## LiPdGa6 (P4/mmm, no. 123)
PBE results
electronic DOS in a window of about ±0.2 eV centered on the Fermi energy: 0.308 states/eV per atom

## VMo3Ge4Si4 (Imm2)
PBE results
electronic DOS in a window of about ±0.4 eV centered on the Fermi energy: 0.299 states/eV per atom

## MgTe (Fm-3m, no. 225)
LDA+U+SOC results
atomic volume: 25.0 Å3/atom
lab value: MgTe (P63mc): volume 32.42 Å³/atom (diffraction)

## InAlPAs (Pmm2, no. 25)
PET-MAD-S 1.6 (machine-learned potential) results
heat of formation: -0.51 eV atom⁻¹

## SrPbZrHfO6 (I-4, no. 82)
WC results
remark: doubtful
average electron effective mass: 0.48 m0

## BN (F-43m), +1.2% uniaxial strain along [110]
MACE-MPA-0+D3(BJ) (machine-learned potential) results
lowest optical-branch frequency at the BZ center (negative for an imaginary mode): 960.6 cm⁻¹

## trigonal Te, -1.5% uniaxial strain along [1-100]
LDA results
atomic volume: 31.9 Å3/atom
lab value: unstrained Te (P3121): volume 33.99 Å³/atom (diffraction)

## K2TaNbO6 (R3m, no. 160)
LDA results
remark: doubtful
directionally averaged hole effective mass (harmonic mean): 1.416 m0

## Pb2Mg2SeTe3 (Pmmm, no. 47)
MACE-MPA-0 (machine-learned potential) results
lowest optical-branch frequency at the BZ center (negative for an imaginary mode): -130.9 cm⁻¹

## SnSi2O6 (C2), -2.4% biaxial strain in the (100) plane
revPBE+D3(BJ) results
calculated energy gap: 3.40 eV

## CoCu3 (Pm-3m, no. 221)
PBE results
net spin moment: 0.30 Bohr magnetons per atom

## CdMnSeTe (Cm, no. 8)
PBEsol results
cell parameter a: 7.400 Å
b-axis lattice constant: 4.347 Å
unit-cell parameter c: 7.528 Å
density: 5.426 g cm⁻³
mean nearest-neighbour distance: 2.556 Å
lattice parameter β (conventional cell): 109.1 degrees

## RbGaTe2 (P63/mmc, no. 194)
PBEsol results
remark: without LO-TO splitting
highest-frequency Γ mode without LO–TO splitting: 180 cm⁻¹

## Ge3S5Se (P3m1)
PBE+D3(BJ) results
density: 4.254 g cm⁻³
mean nearest-neighbour distance: 2.435 Å
cell parameter a: 3.439 Å
unit-cell parameter c: 17.42 Å
average of the 6 shortest interatomic distances from the Ge site: 2.441 Å

## zincblende Si0.5Ge0.5
HSE06 results
calculated energy gap: 1.15 eV
lab value: Si0.5Ge0.5 (alloy, amorphous): optical gap 1.45 eV (film, hydrogenated a-Si,Ge:H, about 50 at.% Ge, glow discharge, Tauc plot)

## In2GaAs3 (P63mc), +1% biaxial strain in the (0001) plane, other dimensions held
PBE results
mean nearest-neighbour distance: 2.602 Å
smallest first-neighbour distance of arsenic: 2.513 Å
maximum first-shell bond length around arsenic: 2.698 Å